Simulation summary

LaSe2 (space group No. 28) by TASK → computed largest eigenvalue gap in the neighborhood of the Fermi level 1.017 eV, computed electronic gap between occupied and empty levels 1.017 eV; vs measured: LaSe2 (P21/c): band gap = 1.06 eV (film, optical transmission)
RbCrS2O8 (space group P-3), Se substituting for S, 1 in 6 by r²SCAN+rVV10 → computed largest eigenvalue gap in the neighborhood of the Fermi level 3.047 eV, computed electronic gap between occupied and empty levels 3.047 eV
Sr2SnO4 (space group Cmce) by TPSSh → computed largest eigenvalue gap in the neighborhood of the Fermi level 4.131 eV, computed electronic gap between occupied and empty levels 4.131 eV; vs measured: optical gap = 4.6 eV (roughly, at an unstated temperature, by optical absorption)
chalcopyrite CuAlS2 (space group No. 122), Ir substitutional on Al (Ir_Al), 1 in 8 by HSE (remark: doubtful: the run may have ended in a false, metastable or unconverged electronic or spin state) → computed largest eigenvalue gap in the neighborhood of the Fermi level 0.820 eV, computed electronic gap between occupied and empty levels 0.000 eV; vs measured: undoped CuAlS2 (chalcopyrite, I-42d): band gap = 3.5 eV (298 K)
BiTeO3I (space group No. 14) by SCAN+rVV10 → computed largest eigenvalue gap in the neighborhood of the Fermi level 2.620 eV, computed electronic gap between occupied and empty levels 2.620 eV
InGa4BAs6 (space group No. 115), Al substitutional on In (Al_In), 1 in 4 by DD-PBE0 → computed largest eigenvalue gap in the neighborhood of the Fermi level 0.763 eV, computed electronic gap between occupied and empty levels 0.763 eV
rock-salt CaO, Ag substitutional on Ca (Ag_Ca), 1 in 27 by r²SCAN+D4 → computed largest eigenvalue gap in the neighborhood of the Fermi level 3.567 eV, computed electronic gap between occupied and empty levels 0.000 eV; vs measured: undoped CaO (Fm-3m): band gap = 6.9 eV (direct, from optical data)
AgBiW2O8 (space group No. 12), neutral O vacancy defect (Vac_O) (site 2 of 5), 24-atom cell by HSE → computed largest eigenvalue gap in the neighborhood of the Fermi level 2.030 eV, computed electronic gap between occupied and empty levels 2.030 eV
Ba2CuWO6 (space group I4/mmm) by HSE (remark: doubtful: a hybrid seldom loses a moment, so this one has probably kept a false state from its start) → computed largest eigenvalue gap in the neighborhood of the Fermi level 2.038 eV, computed electronic gap between occupied and empty levels 0.000 eV, largest on-site spin moment 0.000 Bohr magnetons
scheelite-type CaMoO4 (space group I41/a), Al substituting for Mo, 12.5% Al by HSE → computed largest eigenvalue gap in the neighborhood of the Fermi level 2.233 eV, computed electronic gap between occupied and empty levels 1.076 eV, net spin magnetisation per cell 3 Bohr magnetons, largest on-site spin moment 0.620 Bohr magnetons; vs measured: undoped CaMoO4 (I41/a): band gap = 4.76 eV (single crystal, optical absorption edge)
BaAl2O4 (space group P6322), Br substituting for O (5-fold site), 4.17% Br by HSE → computed largest eigenvalue gap in the neighborhood of the Fermi level 3.311 eV, computed electronic gap between occupied and empty levels 1.569 eV, net spin magnetisation per cell 1 Bohr magnetons, largest on-site spin moment 0.030 Bohr magnetons; vs measured: undoped BaAl2O4 (P63): band gap = 5.8 eV (approximate)
ordered TiCl1.5I1.5 (space group No. 189) by DD-PBE0 → computed largest eigenvalue gap in the neighborhood of the Fermi level 1.873 eV, computed electronic gap between occupied and empty levels 1.873 eV
SrHfO3 (space group No. 62), Ti substitutional on Sr (Ti_Sr), 1 in 8 by GW (G0W0 from HSE06) (remark: doubtful) → computed largest eigenvalue gap in the neighborhood of the Fermi level 3.018 eV; vs measured: SrHfO3 (Pnma): band gap = 6.1 eV (film, spectroscopic ellipsometry)
CdZn5Se6 (space group No. 8), Te substitutional on Se (Te_Se) (site 1 of 6), 1 in 18 by HSE → computed largest eigenvalue gap in the neighborhood of the Fermi level 2.151 eV, computed electronic gap between occupied and empty levels 2.151 eV; vs measured: undoped CdZn5Se6 (alloy, F-43m): band gap = 2.43 eV (295 K, free-exciton photoluminescence)
Cd3Hg4ZnS8 (space group No. 6), neutral Cu in an interstitial position (Cu_i), 32-atom cell by DFT-LDA → computed largest eigenvalue gap in the neighborhood of the Fermi level 0.360 eV, computed electronic gap between occupied and empty levels 0.000 eV
ordered ZnS0.625Te0.375 (space group No. 156), Hg substitutional on Zn (Hg_Zn) (site 6 of 8), 1 in 32 by B3LYP → computed largest eigenvalue gap in the neighborhood of the Fermi level 1.345 eV, computed electronic gap between occupied and empty levels 1.345 eV
AcCuTeO6 (space group No. 149) by GGA-PBEsol (remark: doubtful) → computed largest eigenvalue gap in the neighborhood of the Fermi level 1.470 eV
H3CuZnO3Cl (space group P21/m), neutral O vacancy (site 1 of 2), 36-atom cell by r²SCAN → computed largest eigenvalue gap in the neighborhood of the Fermi level 1.600 eV, computed electronic gap between occupied and empty levels 1.173 eV
cubic perovskite SrSiO3, Bi substitutional on Sr (Bi_Sr), 1 in 8 by HSEsol → computed largest eigenvalue gap in the neighborhood of the Fermi level 4.314 eV, computed electronic gap between occupied and empty levels 0.000 eV
RbKCuAs (space group No. 11), Cs substitutional on Rb (Cs_Rb), 1 in 8 by N12-SX → computed largest eigenvalue gap in the neighborhood of the Fermi level 1.718 eV, computed electronic gap between occupied and empty levels 1.718 eV
andalusite (Al2SiO5), Ag substitutional on Al (Ag_Al) (6-fold site), 1 in 8 by r²SCAN0 → computed largest eigenvalue gap in the neighborhood of the Fermi level 3.462 eV, computed electronic gap between occupied and empty levels 3.307 eV; vs measured: undoped Al2SiO5 (andalusite, Pnnm): band gap = 9.2 eV (300 K, normal-incidence specular reflectance)
Li2InGaS4 (space group No. 82) by M06-2X → computed largest eigenvalue gap in the neighborhood of the Fermi level 6.084 eV, computed electronic gap between occupied and empty levels 6.084 eV
chalcopyrite CuAlSe2 (space group No. 122) by mBJ → computed largest eigenvalue gap in the neighborhood of the Fermi level 1.828 eV, computed electronic gap between occupied and empty levels 1.828 eV; vs measured: band gap = 2.6 eV
SrCuO6I (space group No. 149), neutral H in an interstitial position (H_i), 27-atom cell by PBEsol+U (remark: doubtful) → computed largest eigenvalue gap in the neighborhood of the Fermi level 0.962 eV
ScInCrF6 (space group No. 5), neutral F vacancy defect (Vac_F) (site 3 of 3), 27-atom cell by r²SCAN → computed largest eigenvalue gap in the neighborhood of the Fermi level 1.696 eV, computed electronic gap between occupied and empty levels 1.696 eV
Zn3SSeTe (space group No. 44), P substitutional on Se (P_Se), 1 in 5 by GGA-PBEsol → computed largest eigenvalue gap in the neighborhood of the Fermi level 1.007 eV, computed electronic gap between occupied and empty levels 0.000 eV
Ga2AlNP2 (space group No. 8) by PBE0+SOC → computed largest eigenvalue gap in the neighborhood of the Fermi level 1.353 eV, computed electronic gap between occupied and empty levels 1.353 eV
4H-SiC, P substitutional on C (P_C) (site 2 of 2), 1 in 16 by PBEsol+D3 → computed largest eigenvalue gap in the neighborhood of the Fermi level 0.925 eV, computed electronic gap between occupied and empty levels 0.000 eV; vs measured: undoped SiC (4H, P63mc): band gap = 3.26 eV (300 K)
Mg2Cd3ZnSe6 (space group Cm), Ag substituting for Cd (site 2 of 3), 1 in 9 by LAK → computed largest eigenvalue gap in the neighborhood of the Fermi level 1.974 eV, computed electronic gap between occupied and empty levels 0.000 eV
In5Ga2As7 (space group No. 1) by HISS → computed largest eigenvalue gap in the neighborhood of the Fermi level 0.842 eV, computed electronic gap between occupied and empty levels 0.842 eV
Pb5S3SeTe (space group No. 44) by r²SCAN → computed largest eigenvalue gap in the neighborhood of the Fermi level 0.520 eV, computed electronic gap between occupied and empty levels 0.520 eV
CsRb3Cu2As2 (space group No. 6), Sn substitutional on As (Sn_As) (9-fold site), 25% Sn by HSE → computed largest eigenvalue gap in the neighborhood of the Fermi level 0.646 eV, computed electronic gap between occupied and empty levels 0.646 eV, net spin magnetisation per cell 1 Bohr magnetons, largest on-site spin moment 0.168 Bohr magnetons